First-principles data

According to GGA-PBEsol, Zr2AlN (space group P63/mmc) has a ρph(300 K) in the ab plane of 21.83 μΩ cm, a phonon-limited resistivity along the c axis at 300 K of 26.36 μΩ cm, an electron-phonon interaction constant lambda of 0.336 and an electronic mean free path at T = 300 K of 7.761 nm. At the LDA level, fcc copper shows a volume per atom of 11 A^3/atom. In experiments on it, the volume is 11.81 Å³/atom (diffraction). At the PET-MAD-S 1.6 (machine-learned potential) level, MoSiC2 (space group R3m) shows a formation energy of 0.2 eV per atom. According to LDA, A15 Mo3Ir (same cell size and shape as Nb3Ir) (remark: doubtful) has an electronic density of states near the Fermi level (within about 0.2 eV) of 1.244 states/eV per atom. According to GGA-PBE, LiPd (space group P-6m2) has an electronic density of states near the Fermi level (within about 0.2 eV) of 0.300 states/eV per atom, an average vF of 7.648 10⁵ m/s, an orientationally averaged unscreened plasma frequency of 6.029 eV, an ab-plane unscreened plasma frequency of 6.964 eV, a ħω_p,c of 3.470 eV and a direction-averaged ρλ of 12.48 10⁻¹⁶ Ω m². According to GGA-PBEsol, alpha-tungsten carbide ([0001] axis strained uniaxially by +1.2%) has a unit-cell edge length a of 2.892 Å, a lattice parameter c of 2.861 Å, a D_calc of 15.69 g/cm^3, a mean nearest-neighbour (NN) spacing of 2.199 Å, a distance from carbon to the closest atom in its first coordination shell of 2.199 Å and a longest C–neighbour distance in the first coordination sphere of 2.199 Å. As measured, unstrained WC (P-6m2) has a density of 15.67 g/cm³. As measured, unstrained WC (hexagonal, P-6m2) has a = 2.906, c = 2.838 Å (X-ray diffraction). According to AM05, B2 ZrRu (space group Pm-3m) has a Debye temperature (elastic) of 393.9 K. According to PBE0@PBE, CaCd2Sb2 (space group P-3m1) (remark: doubtful: the step to a band edge, which was taken from another method's bands, may not hold here) has a calculated minimum vertical band gap of 1.200 eV. At the GGA-PBEsol level, sinoite (disilicon dinitride oxide) (at p = 12 GPa) shows a longest O–neighbour distance in the first coordination sphere of 1.624 Å and a dilatation ΔV/V of -10.99 %. At the rev-vdW-DF2 level, graphite (carbon) (space group P63/mmc) (+0.5% biaxial strain parallel to (0001)) shows a c44 of 8.61 GPa, a strain energy Es of 1.393 meV per atom, a mean in-plane stress σ∥ (positive = tensile) of 6.107 GPa and a ν_VRH of 0.190. Experimentally, unstrained C (P63/mmc) has a C44 of 4.95 GPa (single crystal, 300 K). Experimentally, unstrained C (graphite, P63/mmc) has a Poisson's ratio of 0.31 (polycrystal, 298 K, isotropic graphite, extrapolated to zero porosity). According to GGA-PBEsol, GaBP2 (space group P-4m2) (-1% biaxial strain in the (001) plane) has an out-of-plane strain ε⊥ for the (001) orientation of 0.646 %. At the GGA-PBEsol level, A15 V3Ir (space group Pm-3n) shows an electronic density of states near the Fermi level (within about 0.2 eV) of 0.718 states/eV per atom, a GH of 132.0 GPa, a Hill Young's modulus EH of 338.8 GPa, a c11 of 486.5 GPa, a c12 of 148.1 GPa and a c44 of 111.7 GPa. At the PET-OMAD-S (machine-learned potential) level, SrSn (space group Cmcm) shows a volume per atom of 34 A^3/atom. Measurements on it find a volume of 33.92 Å³/atom (diffraction). At the GGA-PBEsol level, GaAlP2 (space group P-4m2) shows a unit-cell edge length a of 3.859 Å, a lattice parameter c of 10.90 Å, a D_calc of 3.246 g/cm^3 and a mean nearest-neighbour (NN) spacing of 2.361 Å. According to PET-OMAD-S (machine-learned potential), O3-NaRhO2 has a bulk elastic modulus of 124 GPa. At the rSCAN level, wurtzite aluminum nitride ([11-20] axis strained uniaxially by -0.75%) shows a volume per atom of 10 A^3/atom. In the lab, unstrained AlN (P63mc) shows a volume of 10.43 Å³/atom (diffraction). At the r²SCAN level, TaMoN (space group P3m1) shows a c13 of 261.3 GPa, a c33 of 432.1 GPa, a c44 of 82.15 GPa, an orientationally averaged unscreened plasma frequency of 6.754 eV, an ab-plane unscreened plasma frequency of 6.447 eV and a ħω_p,c of 7.328 eV. At the r²SCAN level, D022 titanium trialuminide (space group I4/mmm) (at p = 6 GPa) shows an electronic density of states near the Fermi level (within about 0.2 eV) of 0.389 states/eV per atom and an average vF of 5.090 10⁵ m/s. At the r²SCAN level, Ti2RuAl5 (space group P4/mmm) shows a calculated E_gap of 0.0 eV. According to r²SCAN, CsCl-type MgAg (+1.5% biaxial strain parallel to (001)) has a product of resistivity and electron mean free path in the ab plane of 9.184 10⁻¹⁶ Ω m², a bulk resistivity × MFP, c direction of 9.297 10⁻¹⁶ Ω m² and a strain energy Es of 1.110 meV per atom. According to GGA-PBEsol, CoRuAl2 (space group P4/mmm) ((1+1) SL) has a D_calc of 7.225 g/cm^3, a mean nearest-neighbour (NN) spacing of 2.505 Å, a unit-cell edge length a of 2.913 Å, a lattice parameter c of 5.793 Å, an average distance between Ru and its 8 nearest neighbours of 2.545 Å and an average distance between Co and its 8 nearest neighbours of 2.492 Å. According to GW (G0W0 from PBE), zinc-blende cadmium telluride (space group F-43m) ([111] axis strained uniaxially by -2%) has a calculated minimum vertical band gap of 1.317 eV. As measured, unstrained CdTe (sphalerite, F-43m) has a band gap of 1.5 eV (at Γ). According to r²SCAN, L12 ScAl3 (space group Pm-3m) (at 2.5 GPa) has a volume per atom of 17 A^3/atom. At the GGA-PBEsol level, molybdenum (space group Im-3m) shows an electronic density of states near the Fermi level (within about 0.2 eV) of 0.621 states/eV per atom, an average vF of 8.056 10⁵ m/s, an orientationally averaged unscreened plasma frequency of 8.838 eV and a direction-averaged ρλ of 5.861 10⁻¹⁶ Ω m². In experiments on it, the plasma energy is 5.78 eV (from infrared Drude fit, optical). In experiments on Mo (Im-3m), the product of resistivity and mean free path is 6.2 10⁻¹⁶ Ω m² (film, 295 K, by Fuchs' model, Fuchs-Sondheimer fit of resistivity against thickness).